r²SCAN gives SnCs2Cl2I2 [I4/mmm] (+1.6% (100) biaxial strain, out-of-plane dimension fixed) a theoretical Eg^dir of 1.808 eV. Experiment gives unstrained SnCs2Cl2I2 (I4/mmm) an optical gap of 2.62 eV (powder, diffuse reflectance).

LDA predicts that AlInSb2 [P-4m2] (under biaxial strain of +2% in the (001) plane) has a theoretical Eg^dir of 0.182 eV.

HSE06 gives Mg2SrH6 [P4/mmm] a theoretical Eg^dir of 3.774 eV, a harmonic average of the effective mass of holes over crystal directions of 0.597 m_e, an isotropic shear modulus μ (Hill approximation) of 25.55 GPa, an E_VRH of 64.09 GPa, an elastic constant C11 of 84.63 GPa and an elastic constant C12 of 8.88 GPa.

B1WC gives SnPbSi2O8 [C2/m] a theoretical Eg^dir of 2.538 eV.

DD-RSH-CAM gives BaPb2Te3 [P-3m1] (on the lattice of BaSn2Te3) a theoretical Eg^dir of 1.660 eV.

HSE06 predicts that ZnKP [P-6m2] has a theoretical Eg^dir of 1.646 eV.

RS-DDH predicts that Zn2SnSiO6 [R3] has a theoretical Eg^dir of 4.763 eV.

PBEsol+SOC gives molybdenum trioxide [P6322] a theoretical Eg^dir of 0.644 eV. Experiment gives MoO3 (orthorhombic alpha-MoO3, Pnma) a smallest direct gap of 3.2 eV (nanostructure, diffuse reflectance spectroscopy).

LDA gives In2Al3P4Sb [R3m] (+2% biaxial strain in the (11-20) plane) a theoretical Eg^dir of 0.163 eV.

HSE06+D3 predicts that H3OI [R3m] (on the lattice of H3OBr) has a theoretical Eg^dir of 5.321 eV.

DSH+SOC predicts that Ag5BrI4 [I4/mmm] (under biaxial strain of -2% in the (110) plane) has a theoretical Eg^dir of 3.310 eV.

DD-PBE0 predicts that AlNaAsH [P63mc] (under uniaxial strain of +1% in the [11-20] direction) has a theoretical Eg^dir of 3.456 eV.